Computed values

Calculations on Ag2 Na1 S4 Ta1 (space group I-42m, no. 121) with r2SCAN+rVV10 yield an E_f of -0.79 eV per atom.

Calculations on O4 Sc2 Sr1 (space group Fd-3m, no. 227) with DFT (r2SCAN) yield an E_f of -3.58 eV per atom.

With DFT (PBEsol), we obtain for Ca1 O6 Sr2 Te1 (space group R-3, no. 148) an E_f of -2.46 eV per atom.

With DFT (r2SCAN), we obtain for Rb2BaZnF6 (space group P21) an E_f of -3.19 eV per atom.

With DFT (r2SCAN), we obtain for Au4 V1 (space group I4/m, no. 87) an E_f of -0.09 eV per atom.

Calculations on C7 Hf9 Pb3 (space group P3m1, no. 156) (non-spin-polarized) with r2SCAN+rVV10 yield an E_f of -0.90 eV per atom.

With DFT (r2SCAN), we obtain for Ba1 Ga1 H1 Si1 (space group P3m1, no. 156) an E_f of -0.53 eV per atom.

Calculations on ordered AgI0.5Br0.5 (space group Fd-3m, no. 227) with r2SCAN+rVV10 yield an E_f of -0.34 eV per atom.

Calculations on Heusler Ru2VSi with DFT (PBE) yield an E_f of -0.55 eV per atom.

Calculations on Hf1 Te2 Tl1 (space group P3m1, no. 156) with DFT (r2SCAN) yield an E_f of -0.68 eV per atom.

Calculations on F7 Sc1 Zr1 (space group P2_12_12, no. 18) with DFT (r2SCAN) yield an E_f of -4.12 eV per atom.

With r2SCAN+rVV10, we obtain for Cs3B2I9 (space group P-3m1) an E_f of -0.63 eV per atom.

With DFT (r2SCAN), we obtain for ordered Zr0.5Ti0.5Pd (space group Pmmn, no. 59) (non-spin-polarized) an E_f of -0.57 eV per atom.

With DFT (r2SCAN), we obtain for Nb3 Sb4 Te3 (space group Im-3m, no. 229) an E_f of -0.32 eV per atom.

With DFT (PBE), we obtain for AgCd3Te4 (space group P-43m) an E_f of -0.31 eV per atom.

Experiment gives KBr (Fm-3m) a formation enthalpy of -393.8 kJ/mol (single crystal, 298.15 K, solution calorimetry). Calculations on CsCl-type KBr with DFT (r2SCAN) yield an E_f of -1.94 eV per atom.

Calculations on Cu1 La1 Sn1 (space group P6_3/mmc, no. 194) with DFT (r2SCAN) yield an E_f of -0.67 eV per atom.

With DFT (r2SCAN), we obtain for Ba2 I1 O4 P1 (space group Pbcm, no. 57) an E_f of -2.96 eV per atom.

With DFT (r2SCAN), we obtain for Na1 Se4 Si1 Y1 (space group Ama2, no. 40) an E_f of -1.32 eV per atom.

Calculations on ordered K0.5Na0.5BiO3 (space group R3, no. 146) with DFT (r2SCAN) yield an E_f of -1.21 eV per atom.

Experimentally, Ag2 S1 (acanthite, P21/c) has a formation enthalpy of -32.6 kJ/mol (298.15 K). Calculations on Ag2 S1 (space group Cmcm, no. 63) with DFT (r2SCAN) yield an E_f of -0.12 eV per atom.

Calculations on CrSi2-type HfSn2 with DFT (r2SCAN) yield an E_f of -0.26 eV per atom.

With r2SCAN+rVV10, we obtain for Hf1 Mo1 Tc2 (space group Fm-3m, no. 225) an E_f of -0.33 eV per atom.

With DFT (r2SCAN), we obtain for Nd1 Rh1 Si3 (space group I4mm, no. 107) an E_f of -0.83 eV per atom.

Calculations on Ti3SnB (space group Pm-3m) with r2SCAN+rVV10 yield an E_f of -0.55 eV per atom.

With r2SCAN+rVV10, we obtain for Cl2 F5 Pb2 Tl1 (space group C2/m, no. 12) an E_f of -2.01 eV per atom.

As measured, Zn(OH)2 (P212121) has a formation enthalpy of -153.5 kcal/mol (I, 298 K, stable form). With DFT (r2SCAN), we obtain for wülfingite (Zn(OH)2) an E_f of -1.28 eV per atom.

With rev-vdW-DF2, we obtain for Sr2HgBr6 (space group R-3) an E_f of -1.55 eV per atom.

When LuGa3 (Pm-3m) is measured, the formation enthalpy is -209 kJ/mol (high-temperature direct synthesis calorimetry). Calculations on LuGa3 (space group Pm-3m) with DFT (r2SCAN) yield an E_f of -0.50 eV per atom.

Experiment gives CsHF2 (I4/mcm) a formation enthalpy of -923.9 kJ/mol (298.15 K, evaluated thermochemical table). With r2SCAN+rVV10, we obtain for tetragonal CsHF2 an E_f of -2.46 eV per atom.

Calculations on Hf2 O1 (space group P-3m1, no. 164) with DFT (r2SCAN) yield an E_f of -1.88 eV per atom.

With DFT (r2SCAN), we obtain for Mo1 Ni2 P3 (space group P-6m2, no. 187) an E_f of -0.55 eV per atom.